Calculations on CuAlS2 (P63/mmc) (+2.4% uniaxial strain along [11-20]) with DFT-PBEsol yield a volume of 18.5 Å³ per atom. When unstrained CuAlS2 (I-42d) is measured, the volume is 18.57 Å³/atom (diffraction).
With MACE-MPA-0 (machine-learned potential), we obtain for BiBaO3 (R3) a volume of 18.9 Å³ per atom. Experiment gives BiBaO3 (C2/m) a volume of 16.35 Å³/atom (diffraction).
With vdW-DF3-opt1, we obtain for Zn2AuZr (F-43m) a volume of 16.7 Å³ per atom.
Calculations on Y3ZnN (Pm-3m) with hybrid DFT (HSE06) yield a volume of 21.8 Å³ per atom.